First-principles data

* RuAgF6 [R-3, no. 148], neutral Ag interstitial, cell size N_atoms = 32: CAM-B3LYP (remark: doubtful) theoretical largest energy gap near the Fermi level 3.252 eV
* NaLiSeO4 [I-4, no. 82], N incorporated on the O sublattice, 25% N-doped: HSE06 hybrid DFT theoretical largest energy gap near the Fermi level 2.803 eV, theoretical energy of the lowest unoccupied state relative to the highest occupied state 2.803 eV, total spin moment per cell 1 μB, highest spin moment of any atom 0.585 μB
* RbCrC2O6 [R-3, no. 148], Ge incorporated on the C sublattice, site fraction 1/8: r2SCAN meta-GGA theoretical largest energy gap near the Fermi level 2.337 eV, theoretical energy of the lowest unoccupied state relative to the highest occupied state 2.337 eV
* YScCS [R3m]: mTASK theoretical largest energy gap near the Fermi level 0.530 eV, theoretical energy of the lowest unoccupied state relative to the highest occupied state 0.530 eV
* K2YSbS4 [P2/m], neutral Y-on-Sb antisite, 32-atom cell: DD-r2SCANH theoretical largest energy gap near the Fermi level 3.059 eV, theoretical energy of the lowest unoccupied state relative to the highest occupied state 3.059 eV
* gallium nitride (GaN) [P4_2/mnm, no. 136], neutral missing N atom, cell size N_atoms = 32: HSE06 hybrid DFT theoretical largest energy gap near the Fermi level 3.176 eV, theoretical energy of the lowest unoccupied state relative to the highest occupied state 0.000 eV; vs experiment: undoped GaN (phase not stated): band gap = 3.4 eV (direct, approximate)
* Sr2SiS4 [Ama2], neutral Li interstitial, 28-atom cell: HSE06 hybrid DFT theoretical largest energy gap near the Fermi level 3.347 eV, theoretical energy of the lowest unoccupied state relative to the highest occupied state 0.540 eV, total spin moment per cell 1 μB, highest spin moment of any atom 0.085 μB; vs experiment: undoped Sr2SiS4 (monoclinic P21/m): band gap = 4.35 eV (powder, diffuse reflectance)
* Sr3B2O6 [R-3c, no. 167], Si incorporated on the B sublattice, site fraction 1/8: B3LYP theoretical largest energy gap near the Fermi level 2.857 eV, theoretical energy of the lowest unoccupied state relative to the highest occupied state 2.573 eV, total spin moment per cell 1 μB, highest spin moment of any atom 0.096 μB
* CsBiSTe [R3m, no. 160], neutral missing Te atom, cell size N_atoms = 28: DFT (PBEsol) theoretical largest energy gap near the Fermi level 1.099 eV, theoretical energy of the lowest unoccupied state relative to the highest occupied state 1.099 eV
* BaMgTe2O7 [Ama2], Na substituting for Ba, 1 in 4: HSE06 hybrid DFT theoretical largest energy gap near the Fermi level 3.194 eV, theoretical energy of the lowest unoccupied state relative to the highest occupied state 0.368 eV, total spin moment per cell 1 μB, highest spin moment of any atom 0.325 μB
* W2Mo3Se10, Te incorporated on the Se sublattice (site 2 of 5) in a sheet, site fraction 1/20: DFT (PBEsol) theoretical largest energy gap near the Fermi level 1.558 eV, theoretical energy of the lowest unoccupied state relative to the highest occupied state 1.558 eV
* Si7C2Ge5 [C2], Ga substituting for Si (site 2 of 4), 3.57% Ga: HSE06 hybrid DFT theoretical largest energy gap near the Fermi level 0.897 eV, theoretical energy of the lowest unoccupied state relative to the highest occupied state 0.000 eV
* CaGe2O5 [P-1, no. 2], Pt incorporated on the Ca sublattice, site fraction 1/4: HSE06 hybrid DFT theoretical largest energy gap near the Fermi level 2.522 eV, theoretical energy of the lowest unoccupied state relative to the highest occupied state 2.522 eV
* CdSb2O6 [P-31m], neutral H interstitial, 27-atom cell: DFT (PBEsol) theoretical largest energy gap near the Fermi level 1.403 eV, theoretical energy of the lowest unoccupied state relative to the highest occupied state 0.000 eV; vs experiment: CdSb2O6 (P-31m): optical gap = 3.48 eV (at an unstated temperature, from a diffuse-reflectance Tauc plot, on a powder)
* FrRuF6 [R-3m, no. 166], neutral interstitial Cu, cell size N_atoms = 24: DD-PBE0 theoretical largest energy gap near the Fermi level 4.903 eV, theoretical energy of the lowest unoccupied state relative to the highest occupied state 4.903 eV, total spin moment per cell 8 μB, highest spin moment of any atom 2.011 μB
* In3GaSe2S2 [Cm, no. 8], P incorporated on the Se sublattice (next to 1 Ga and 2 In), site fraction 1/6: r2SCAN+D3(BJ) theoretical largest energy gap near the Fermi level 0.926 eV, theoretical energy of the lowest unoccupied state relative to the highest occupied state 0.000 eV